First-principles data

r²SCAN run on monoclinic Ta2N3 (space group P2_1/m, #11), no spin finished: energy of formation = -1.2 eV per atom
r²SCAN+rVV10 run on hexagonal Ti3V2Ge3 (space group P6_3/mcm, #193) finished: elongation of the equilibrium shape = 1, flatness of the equilibrium shape = 1.09, share of the equilibrium shape on its main form of face = 32 %, mean surface energy of the equilibrium shape = 2.36 J/m², formation energy of a 5 nm particle = -0.431 eV per atom, sphericity of the equilibrium shape = 0.97
r²SCAN run on monoclinic Ba2W2N5 (space group P2_1/c, #14) finished: bulk modulus = 66 GPa
r²SCAN+rVV10 run on monoclinic Ba3Bi2Se6 (space group C2/m, #12) finished: volume = 32 Å³ per atom
HSE06+D3 run on monoclinic BaSn2Cl6 (space group P2_1/c, #14) finished: energy of formation = -1.8 eV per atom
r²SCAN+rVV10 run on Ag3ZrTe4 (space group P-43m), (100) surface finished: surface energy = 0.4 J/m²
r²SCAN run on hexagonal La2Co2Te (space group P6_3/mmc, #194) finished: bulk modulus = 68 GPa
derived from a search for surface states (r²SCAN) run on orthorhombic magnesium tin nitride (MgSnN2) (space group Pna2_1, #33) (remark: may differ on a face or cut of like energy) finished: share of the crystal's semilocal gap that the face keeps = 80 %
r²SCAN run on monoclinic Cu2In2SeS3 (space group C2, #5) finished: energy of formation = -0.6 eV per atom
r²SCAN run on monoclinic Ag2Ga2SeS3 (space group C2, #5), (101) facet finished: surface energy = 0.5 J/m²
r²SCAN run on trigonal CaMg2Sb2 (space group P-3m1, #164), (0001) facet finished: surface energy = 0.6 J/m²
r²SCAN+rVV10 run on orthorhombic Ga8AsP7Se32 (space group I222, #23), (001) facet finished: surface energy = 0.2 J/m²
r²SCAN+rVV10 run on rhombohedral zinc thioindate (ZnIn2S4) (space group R3m, #160) finished: volume = 23 Å³ per atom [measured: volume = 22.90 Å³/atom (diffraction)]
HSE06+D3 run on orthorhombic NaLiTe (space group Pnma, #62) finished: theoretical least direct gap = 3.62 eV, theoretical band gap with spin-orbit coupling = 3.21 eV, density = 3.96 g/cm³, energy above competing phases = -54 meV/atom
r²SCAN run on Pr2Cu5Al5 (space group Pmmm) finished: mean energy of a set of vacancies = 0.87 eV
r²SCAN run on monoclinic Ti2Mo2C3 (space group C2/m, #12) finished: density = 6.78 g/cm³, energy above competing phases = 35 meV/atom, cohesive energy = 6.83 eV/atom, states at Fermi level = 0.35 per eV per atom
r²SCAN run on Hf2Fe7 (space group C2/m) finished: theoretical band gap = 0.0 eV
r²SCAN run on orthorhombic Zr4AlN2 (space group Cmcm, #63), interstitial N (N_i) finished: binding energy of one added N atom = 2.29 eV, volume that one added N atom takes up = 2.1 Å³, change of the cell's net moment with one N atom added = 0.00 μB
G0W0@r²SCAN (with r²SCAN's spin-orbit coupling added) run on monoclinic SrCa(CO3)2 (space group P2_1/m, #11) finished: theoretical least direct gap by G0W0 with spin-orbit coupling = 8.11 eV, theoretical excess of the least direct gap over the band gap by G0W0 with spin-orbit coupling = 0.03 eV
G0W0 with spin-orbit coupling run on orthorhombic MgZn3S4 (space group Pmn2_1, #31) finished: theoretical band gap = 4.1 eV [measured: Zn0.75Mg0.25S (alloy, P63mc): band gap = 3.95 eV (film, 300 K, optical transmission)]
GGA-PBEsol run on tetragonal Th2Tl (space group I4/mcm, #140), (111) facet finished: work function = 3.6 eV
r²SCAN run on monoclinic AgCdInS3 (space group Cm, #8) finished: energy of the cheapest swap of two unlike atoms = 0.20 eV
GGA-PBEsol run on tetragonal Ti3Pd5 (space group P4/mmm, #123) finished: theoretical band gap = 0.0 eV
HSE run on orthorhombic SrAg2GeS4 (space group I222, #23) finished: theoretical band gap = 1.4 eV [measured: SrAg2GeS4 (tetragonal Ag2BaGeS4 type, I-42m): band gap = 1.73 eV (powder, diffuse reflectance)]